Simulation summary

PET-OMat-S (machine-learned potential) gives a neutral vacancy on the tantalum sublattice (next to 4 Nb and 4 Ta) in ordered Ta₀.₇₅Nb₀.₂₅ (Fm-3m) (32-atom cell, Ta-rich) a formation energy E_f of 2.45 eV.
PBE predicts that a neutral vacancy on the vanadium sublattice in Cs₂SrV₄O₁₂ (P4/mmm) (38-atom cell) has a net spin magnetisation per cell of 1 Bohr magnetons and a maximum local spin moment of 0.555 Bohr magnetons.
PBE predicts that silver-site aluminum in Pt₂AgZn (P4/mmm) (1 in 8) has a substitution energy E_sub of -2.04 eV.
PET-MAD-S 1.6 (machine-learned potential) gives a neutral vacancy on the arsenic sublattice in Ta₅As₄ (I4/m) (27-atom cell, As-rich) a formation energy E_f of 3.54 eV.
r²SCAN predicts that In substituting for Cd in MgCdS2 (R-3m) (1 in 7) has a computed largest Eg near the Fermi energy of 1.619 eV and a computed gap between the highest occupied and lowest unoccupied levels of 0.000 eV.
LDA+SOC gives hafnium-site yttrium (next to 4 C and 2 N) in Hf₄C₃N (Pm-3m) (25% Y) a density of states N(E) averaged over approximately EF ± 0.4 eV of 0.147 states/eV per atom.
r²SCAN predicts that AlTaCSi (R3m) has a cell parameter a of 3.038 angstrom and a c of 19.73 angstrom.
LDA gives a 2D slab of PbBr₂ (lead bromide) (P6₃mc) (1 layer) an E_vac − E_VBM of 7.28 eV.
PBEsol gives a neutral vacancy on the lithium sublattice in ilmenite-type lithium niobate (R-3) (40-atom cell) a net spin magnetisation per cell of 0.999 Bohr magnetons and a maximum local spin moment of 0.062 Bohr magnetons.
PBE predicts that the (100) surface of V3B2 (P4/mbm) (5.7 Å film) has a computed bandgap energy of 0.00 eV. As measured, bulk V3B2 (P4/mbm) has a band gap of 0 eV (metallic, no gap).
rSCAN gives a 2D slab of ordered PtSe₁.₂₅S₀.₇₅ (remark: doubtful: it includes the strain energy of another functional's geometry) an E_f of -0.42 eV per atom.
r2SCAN+rVV10 predicts that the neutral selenium self-interstitial in HfZr₃SSe₇ (P3m1) (36-atom cell, from the pure elements) (remark: doubtful: it includes the strain energy of another functional's geometry) has a formation energy E_f of 1.82 eV.
r2SCAN+D3(BJ) predicts that a neutral vacancy on the bromine sublattice in rock-salt lithium bromide (54-atom cell) has a computed largest Eg near the Fermi energy of 3.582 eV and a computed gap between the highest occupied and lowest unoccupied levels of 0.848 eV. When undoped LiBr (Fm-3m) is measured, the band gap is 7.6 eV.
PBEsol+D3(BJ)-ATM predicts that the (11-20) surface of Ge3Si (R3m) (11.8 Å film, hydrogen-capped) has a computed smallest direct gap of 0.825 eV.
PW91 gives a neutral lithium-on-niobium antisite in Li₂TaNbO₆ (R3) (40-atom cell, from the pure elements) (remark: doubtful: it includes the strain energy of another functional's geometry) a formation energy E_f of 11.71 eV.
LDA predicts that V₂CoNiSi₂ (P-4m2) has a maximum local spin moment of 0.003 Bohr magnetons.